Compound, Space group, System, Functional, Remark, Result, experiment
Gd8MnTa7O32, "C2, monoclinic", -, DFT-r2SCAN, -, mean atomic volume 12.5 A^3/atom, -
EuZr3C2N2, R-3m, -, DFT-r2SCAN, -, shear modulus 150 GPa; Young's modulus 362 GPa, -
Ag8PbMg16CdGa6S32, "P1, triclinic", -, r2SCANh, -, formation enthalpy -1.11 eV per atom, -
Gd4Cr4SiO20, "I4_1/amd, tetragonal", copper interstitial, DFT-r2SCAN, -, relaxation volume Ω_rel of an interstitial copper atom -1.2 Å^3, -
CaSnTe2, P-3m1, "(0001) surface, another cut", r2SCAN+rVV10, -, surface energy 0.42 J m⁻², -
Zr6Cu3P8, Pm, interstitial He, DFT-r2SCAN, -, binding energy of a single interstitial He atom -1.29 eV; relaxation volume Ω_rel of an interstitial helium atom 5.0 Å^3; ΔM_tot of the cell on adding one He atom 0.00 μB, -
AgCu2O4, "C2/m, monoclinic", -, DFT-r2SCAN, -, incompressibility 116 GPa, -
zircon-type ZrSiO4, -, phosphorus substitutional on silicon, "the study of a defect (r2SCAN, against HSE06's band edges, with one trapped carrier's self-interaction removed)", -, ΔEf of the defect at midgap under optimal growth conditions for its formation -0.80 eV, -
TaSe2, P-62c, (0001) surface, r2SCAN+D4, -, workfunction 5.46 eV, "TaSe2 (P63/mmc): work function = 5.5 eV (film, 4 layers, in-situ ultraviolet photoemission)"
Mg2Ti3N2, R-3m, -, DFT-r2SCAN, -, shear modulus 81 GPa; Young's modulus 195 GPa, -
LaY4Pd14, P-1, -, DFT-r2SCAN, -, net magnetic moment μ 0.00 Bohr magnetons per atom, -
Ta2Ru8Al7Ge, "Amm2, orthorhombic", -, revTPSS, -, ρ_calc 9.52 g cm⁻³; DOS(EF) 0.18 per eV per atom, -
Na18AuV5Cl36, "P2/m, monoclinic", -, DFT-HSE06, the magnetic order is undecided, maximum atomic magnetic moment μ_max 1.75 μB; volume magnetization μ0M 0.07 T; ferromagnetic stabilization energy relative to the lowest competing magnetic order 0.0 meV per magnetic atom, -
GeWO4, "P2_13, cubic", -, DFT-r2SCAN, -, mean atomic volume 16.2 A^3/atom, -
Ti2Mn3Co, "P6_3/mmc, hexagonal", -, DFT-r2SCAN, -, mean atomic volume 14.2 A^3/atom, -
LiMnO2, P21/c, -, r2SCAN+U, -, ρ_calc 4.36 g cm⁻³; energy relative to competing phases -37 meV atom⁻¹, "LiMnO2 (orthorhombic, Pmmn): density = 4.2 g/cm³"